Calculated properties

KMgInAs2 (I-4m2), element: K; PBEsol, harmonic; lowest zone-centre optic phonon wavenumber calculated with PBEsol (negative when imaginary) 62 1/cm; highest zone-centre vibrational frequency in PBEsol neglecting LO–TO splitting 263 1/cm; lowest phonon frequency at cell-doubling q-points (PBEsol, negative if imaginary) 16 1/cm; most negative phonon frequency (PBEsol, 0 if no imaginary modes) 0 1/cm; maximum lattice vibrational frequency at the PBEsol level 288 1/cm; centroid of the PBEsol phonon density of states 136 1/cm
monoclinic KIn(CN2)2 (C2/m, No. 12); PBEsol, harmonic; lowest zone-centre optic phonon wavenumber calculated with PBEsol (negative when imaginary) 95 1/cm; highest zone-centre vibrational frequency in PBEsol neglecting LO–TO splitting 2066 1/cm; lowest phonon frequency at cell-doubling q-points (PBEsol, negative if imaginary) 28 1/cm; most negative phonon frequency (PBEsol, 0 if no imaginary modes) 0 1/cm; maximum lattice vibrational frequency at the PBEsol level 2196 1/cm; centroid of the PBEsol phonon density of states 524 1/cm
KBrF2 (P4/mmm); PBEsol, harmonic; lowest zone-centre optic phonon wavenumber calculated with PBEsol (negative when imaginary) -4 1/cm; highest zone-centre vibrational frequency in PBEsol neglecting LO–TO splitting 480 1/cm; lowest phonon frequency at cell-doubling q-points (PBEsol, negative if imaginary) -38 1/cm; most negative phonon frequency (PBEsol, 0 if no imaginary modes) -38 1/cm; maximum lattice vibrational frequency at the PBEsol level 531 1/cm
tetragonal NaRu3P3 (I4/mmm, No. 139), element: Ru; PBEsol, harmonic; lowest zone-centre optic phonon wavenumber calculated with PBEsol (negative when imaginary) 56 1/cm; highest zone-centre vibrational frequency in PBEsol neglecting LO–TO splitting 491 1/cm; lowest phonon frequency at cell-doubling q-points (PBEsol, negative if imaginary) 29 1/cm; most negative phonon frequency (PBEsol, 0 if no imaginary modes) 0 1/cm; maximum lattice vibrational frequency at the PBEsol level 492 1/cm; centroid of the PBEsol phonon density of states 262 1/cm
cubic Tl3TaTe4 (I-43m, No. 217); PBEsol, harmonic; lowest zone-centre optic phonon wavenumber calculated with PBEsol (negative when imaginary) 22 1/cm; highest zone-centre vibrational frequency in PBEsol neglecting LO–TO splitting 218 1/cm; lowest phonon frequency at cell-doubling q-points (PBEsol, negative if imaginary) 3 1/cm; most negative phonon frequency (PBEsol, 0 if no imaginary modes) 0 1/cm; maximum lattice vibrational frequency at the PBEsol level 221 1/cm; centroid of the PBEsol phonon density of states 74 1/cm
monoclinic Th3B2C3 (P2/m, No. 10); PBEsol, harmonic; lowest zone-centre optic phonon wavenumber calculated with PBEsol (negative when imaginary) 80 1/cm; highest zone-centre vibrational frequency in PBEsol neglecting LO–TO splitting 1058 1/cm; lowest phonon frequency at cell-doubling q-points (PBEsol, negative if imaginary) -47 1/cm; most negative phonon frequency (PBEsol, 0 if no imaginary modes) -47 1/cm; maximum lattice vibrational frequency at the PBEsol level 1058 1/cm
hexagonal CsZnAs (P63/mmc, No. 194), element: Cs; PBEsol, harmonic; lowest zone-centre optic phonon wavenumber calculated with PBEsol (negative when imaginary) 41 1/cm; highest zone-centre vibrational frequency in PBEsol neglecting LO–TO splitting 233 1/cm; lowest phonon frequency at cell-doubling q-points (PBEsol, negative if imaginary) 23 1/cm; most negative phonon frequency (PBEsol, 0 if no imaginary modes) 0 1/cm; maximum lattice vibrational frequency at the PBEsol level 252 1/cm; centroid of the PBEsol phonon density of states 111 1/cm
hexagonal TiRuAs (P-62m, No. 189); PBEsol, harmonic; lowest zone-centre optic phonon wavenumber calculated with PBEsol (negative when imaginary) -45 1/cm; highest zone-centre vibrational frequency in PBEsol neglecting LO–TO splitting 313 1/cm; lowest phonon frequency at cell-doubling q-points (PBEsol, negative if imaginary) -23 1/cm; most negative phonon frequency (PBEsol, 0 if no imaginary modes) -45 1/cm; maximum lattice vibrational frequency at the PBEsol level 335 1/cm
tetragonal K2Cd3Te4 (P42/mcm, No. 132), element: K; PBEsol, harmonic; lowest zone-centre optic phonon wavenumber calculated with PBEsol (negative when imaginary) 11 1/cm; highest zone-centre vibrational frequency in PBEsol neglecting LO–TO splitting 164 1/cm; lowest phonon frequency at cell-doubling q-points (PBEsol, negative if imaginary) 4 1/cm; most negative phonon frequency (PBEsol, 0 if no imaginary modes) 0 1/cm; maximum lattice vibrational frequency at the PBEsol level 164 1/cm; centroid of the PBEsol phonon density of states 83 1/cm
rhombohedral CaHfO3 (R3c, No. 161); PBEsol, harmonic; lowest zone-centre optic phonon wavenumber calculated with PBEsol (negative when imaginary) 159 1/cm; highest zone-centre vibrational frequency in PBEsol neglecting LO–TO splitting 782 1/cm; lowest phonon frequency at cell-doubling q-points (PBEsol, negative if imaginary) 81 1/cm; most negative phonon frequency (PBEsol, 0 if no imaginary modes) 0 1/cm; maximum lattice vibrational frequency at the PBEsol level 782 1/cm; centroid of the PBEsol phonon density of states 320 1/cm
U2V (P6/mmm); PBEsol, harmonic; lowest zone-centre optic phonon wavenumber calculated with PBEsol (negative when imaginary) 127 1/cm; highest zone-centre vibrational frequency in PBEsol neglecting LO–TO splitting 230 1/cm; lowest phonon frequency at cell-doubling q-points (PBEsol, negative if imaginary) 76 1/cm; most negative phonon frequency (PBEsol, 0 if no imaginary modes) 0 1/cm; maximum lattice vibrational frequency at the PBEsol level 285 1/cm; centroid of the PBEsol phonon density of states 150 1/cm
tetragonal ThOF2 (I41/amd, No. 141), element: Th; PBEsol, harmonic; lowest zone-centre optic phonon wavenumber calculated with PBEsol (negative when imaginary) 23 1/cm; highest zone-centre vibrational frequency in PBEsol neglecting LO–TO splitting 585 1/cm; lowest phonon frequency at cell-doubling q-points (PBEsol, negative if imaginary) -33 1/cm; most negative phonon frequency (PBEsol, 0 if no imaginary modes) -33 1/cm; maximum lattice vibrational frequency at the PBEsol level 585 1/cm
HfAs2O7 (R-3); PBEsol, harmonic; lowest zone-centre optic phonon wavenumber calculated with PBEsol (negative when imaginary) -48 1/cm; highest zone-centre vibrational frequency in PBEsol neglecting LO–TO splitting 994 1/cm; lowest phonon frequency at cell-doubling q-points (PBEsol, negative if imaginary) -98 1/cm; most negative phonon frequency (PBEsol, 0 if no imaginary modes) -98 1/cm; maximum lattice vibrational frequency at the PBEsol level 1037 1/cm
orthorhombic Ba2YO2(AsO4) (Amm2, No. 38); PBEsol, harmonic; lowest zone-centre optic phonon wavenumber calculated with PBEsol (negative when imaginary) 59 1/cm; highest zone-centre vibrational frequency in PBEsol neglecting LO–TO splitting 798 1/cm; lowest phonon frequency at cell-doubling q-points (PBEsol, negative if imaginary) -53 1/cm; most negative phonon frequency (PBEsol, 0 if no imaginary modes) -53 1/cm; maximum lattice vibrational frequency at the PBEsol level 847 1/cm
tetragonal Rb4LiCl5 (P4/m, No. 83), element: Li; PBEsol, harmonic; lowest zone-centre optic phonon wavenumber calculated with PBEsol (negative when imaginary) 43 1/cm; highest zone-centre vibrational frequency in PBEsol neglecting LO–TO splitting 255 1/cm; lowest phonon frequency at cell-doubling q-points (PBEsol, negative if imaginary) 24 1/cm; most negative phonon frequency (PBEsol, 0 if no imaginary modes) 0 1/cm; maximum lattice vibrational frequency at the PBEsol level 299 1/cm; centroid of the PBEsol phonon density of states 111 1/cm
cubic CsPaSe3 (Pm-3m, No. 221), element: Cs; PBEsol, harmonic; lowest zone-centre optic phonon wavenumber calculated with PBEsol (negative when imaginary) 53 1/cm; highest zone-centre vibrational frequency in PBEsol neglecting LO–TO splitting 187 1/cm; lowest phonon frequency at cell-doubling q-points (PBEsol, negative if imaginary) 27 1/cm; most negative phonon frequency (PBEsol, 0 if no imaginary modes) 0 1/cm; maximum lattice vibrational frequency at the PBEsol level 259 1/cm; centroid of the PBEsol phonon density of states 96 1/cm
orthorhombic ScThS3 (Cmcm, No. 63); PBEsol, harmonic; lowest zone-centre optic phonon wavenumber calculated with PBEsol (negative when imaginary) 76 1/cm; highest zone-centre vibrational frequency in PBEsol neglecting LO–TO splitting 372 1/cm; lowest phonon frequency at cell-doubling q-points (PBEsol, negative if imaginary) 29 1/cm; most negative phonon frequency (PBEsol, 0 if no imaginary modes) 0 1/cm; maximum lattice vibrational frequency at the PBEsol level 374 1/cm; centroid of the PBEsol phonon density of states 205 1/cm
cubic MgAu2Sn3 (Pn-3m, No. 224); PBEsol, harmonic; lowest zone-centre optic phonon wavenumber calculated with PBEsol (negative when imaginary) 51 1/cm; highest zone-centre vibrational frequency in PBEsol neglecting LO–TO splitting 199 1/cm; lowest phonon frequency at cell-doubling q-points (PBEsol, negative if imaginary) 34 1/cm; most negative phonon frequency (PBEsol, 0 if no imaginary modes) 0 1/cm; maximum lattice vibrational frequency at the PBEsol level 199 1/cm; centroid of the PBEsol phonon density of states 112 1/cm
tetragonal RbBF4 (I-4, No. 82); PBEsol, harmonic; lowest zone-centre optic phonon wavenumber calculated with PBEsol (negative when imaginary) 49 1/cm; highest zone-centre vibrational frequency in PBEsol neglecting LO–TO splitting 1036 1/cm; lowest phonon frequency at cell-doubling q-points (PBEsol, negative if imaginary) -21 1/cm; most negative phonon frequency (PBEsol, 0 if no imaginary modes) -21 1/cm; maximum lattice vibrational frequency at the PBEsol level 1121 1/cm
hexagonal SrRh2Cu3 (P6/mmm, No. 191), element: Sr; PBEsol, harmonic; lowest zone-centre optic phonon wavenumber calculated with PBEsol (negative when imaginary) 74 1/cm; highest zone-centre vibrational frequency in PBEsol neglecting LO–TO splitting 278 1/cm; lowest phonon frequency at cell-doubling q-points (PBEsol, negative if imaginary) 46 1/cm; most negative phonon frequency (PBEsol, 0 if no imaginary modes) 0 1/cm; maximum lattice vibrational frequency at the PBEsol level 293 1/cm; centroid of the PBEsol phonon density of states 155 1/cm
tetragonal NdZrAs (P4/nmm, No. 129); PBEsol, harmonic; lowest zone-centre optic phonon wavenumber calculated with PBEsol (negative when imaginary) 93 1/cm; highest zone-centre vibrational frequency in PBEsol neglecting LO–TO splitting 252 1/cm; lowest phonon frequency at cell-doubling q-points (PBEsol, negative if imaginary) 41 1/cm; most negative phonon frequency (PBEsol, 0 if no imaginary modes) 0 1/cm; maximum lattice vibrational frequency at the PBEsol level 253 1/cm; centroid of the PBEsol phonon density of states 142 1/cm
orthorhombic La2CuAuGa4 (Amm2, No. 38); PBEsol, harmonic; lowest zone-centre optic phonon wavenumber calculated with PBEsol (negative when imaginary) 62 1/cm; highest zone-centre vibrational frequency in PBEsol neglecting LO–TO splitting 229 1/cm; lowest phonon frequency at cell-doubling q-points (PBEsol, negative if imaginary) 15 1/cm; most negative phonon frequency (PBEsol, 0 if no imaginary modes) 0 1/cm; maximum lattice vibrational frequency at the PBEsol level 232 1/cm; centroid of the PBEsol phonon density of states 126 1/cm
tetragonal RbAl2F7 (P4/mmm, No. 123); PBEsol, harmonic; lowest zone-centre optic phonon wavenumber calculated with PBEsol (negative when imaginary) 69 1/cm; highest zone-centre vibrational frequency in PBEsol neglecting LO–TO splitting 703 1/cm; lowest phonon frequency at cell-doubling q-points (PBEsol, negative if imaginary) -57 1/cm; most negative phonon frequency (PBEsol, 0 if no imaginary modes) -57 1/cm; maximum lattice vibrational frequency at the PBEsol level 778 1/cm
hexagonal SrAgP (P63/mmc, No. 194), element: Sr; PBEsol, harmonic; lowest zone-centre optic phonon wavenumber calculated with PBEsol (negative when imaginary) 79 1/cm; highest zone-centre vibrational frequency in PBEsol neglecting LO–TO splitting 253 1/cm; lowest phonon frequency at cell-doubling q-points (PBEsol, negative if imaginary) 48 1/cm; most negative phonon frequency (PBEsol, 0 if no imaginary modes) 0 1/cm; maximum lattice vibrational frequency at the PBEsol level 299 1/cm; centroid of the PBEsol phonon density of states 144 1/cm
chalcopyrite-type CuPN2; PBEsol, harmonic; lowest zone-centre optic phonon wavenumber calculated with PBEsol (negative when imaginary) 120 1/cm; highest zone-centre vibrational frequency in PBEsol neglecting LO–TO splitting 976 1/cm; lowest phonon frequency at cell-doubling q-points (PBEsol, negative if imaginary) 97 1/cm; most negative phonon frequency (PBEsol, 0 if no imaginary modes) 0 1/cm; maximum lattice vibrational frequency at the PBEsol level 1083 1/cm; centroid of the PBEsol phonon density of states 485 1/cm
tetragonal Cs2ThI4Cl2 (I4/mmm, No. 139); PBEsol, harmonic; lowest zone-centre optic phonon wavenumber calculated with PBEsol (negative when imaginary) -26 1/cm; highest zone-centre vibrational frequency in PBEsol neglecting LO–TO splitting 283 1/cm; lowest phonon frequency at cell-doubling q-points (PBEsol, negative if imaginary) -9 1/cm; most negative phonon frequency (PBEsol, 0 if no imaginary modes) -26 1/cm; maximum lattice vibrational frequency at the PBEsol level 303 1/cm
orthorhombic LaThTaO6 (Cmc21, No. 36); PBEsol, harmonic; lowest zone-centre optic phonon wavenumber calculated with PBEsol (negative when imaginary) 41 1/cm; highest zone-centre vibrational frequency in PBEsol neglecting LO–TO splitting 862 1/cm; lowest phonon frequency at cell-doubling q-points (PBEsol, negative if imaginary) -52 1/cm; most negative phonon frequency (PBEsol, 0 if no imaginary modes) -52 1/cm; maximum lattice vibrational frequency at the PBEsol level 907 1/cm
orthorhombic CaZn (Cmcm, No. 63); PBEsol, harmonic; lowest zone-centre optic phonon wavenumber calculated with PBEsol (negative when imaginary) 106 1/cm; highest zone-centre vibrational frequency in PBEsol neglecting LO–TO splitting 187 1/cm; lowest phonon frequency at cell-doubling q-points (PBEsol, negative if imaginary) 54 1/cm; most negative phonon frequency (PBEsol, 0 if no imaginary modes) 0 1/cm; maximum lattice vibrational frequency at the PBEsol level 187 1/cm; centroid of the PBEsol phonon density of states 122 1/cm
ZnV2O6 (I4/mmm); PBEsol, harmonic; lowest zone-centre optic phonon wavenumber calculated with PBEsol (negative when imaginary) -8 1/cm; highest zone-centre vibrational frequency in PBEsol neglecting LO–TO splitting 1030 1/cm; lowest phonon frequency at cell-doubling q-points (PBEsol, negative if imaginary) -9 1/cm; maximum lattice vibrational frequency at the PBEsol level 1038 1/cm [expt.: ZnV2O6 (C2/m): highest zone-centre phonon = 914 cm⁻¹ (powder, Raman)]
BaPb2F6 (P-3m1); PBEsol, harmonic; lowest zone-centre optic phonon wavenumber calculated with PBEsol (negative when imaginary) 40 1/cm; highest zone-centre vibrational frequency in PBEsol neglecting LO–TO splitting 311 1/cm; lowest phonon frequency at cell-doubling q-points (PBEsol, negative if imaginary) 26 1/cm; most negative phonon frequency (PBEsol, 0 if no imaginary modes) 0 1/cm; maximum lattice vibrational frequency at the PBEsol level 330 1/cm; centroid of the PBEsol phonon density of states 160 1/cm
ThTl3 (Pm-3m); PBEsol, harmonic; lowest zone-centre optic phonon wavenumber calculated with PBEsol (negative when imaginary) 60 1/cm; highest zone-centre vibrational frequency in PBEsol neglecting LO–TO splitting 112 1/cm; lowest phonon frequency at cell-doubling q-points (PBEsol, negative if imaginary) 39 1/cm; most negative phonon frequency (PBEsol, 0 if no imaginary modes) 0 1/cm; maximum lattice vibrational frequency at the PBEsol level 119 1/cm; centroid of the PBEsol phonon density of states 72 1/cm
tetragonal CsLi3Cd2Se4 (I-4m2, No. 119); PBEsol, harmonic; lowest zone-centre optic phonon wavenumber calculated with PBEsol (negative when imaginary) 31 1/cm; highest zone-centre vibrational frequency in PBEsol neglecting LO–TO splitting 371 1/cm; lowest phonon frequency at cell-doubling q-points (PBEsol, negative if imaginary) 19 1/cm; maximum lattice vibrational frequency at the PBEsol level 375 1/cm; centroid of the PBEsol phonon density of states 161 1/cm; edge ratio ν_high/ν_low of the lowest-frequency vibrational band gap calculated with PBEsol (1 if no gap opens) 1.08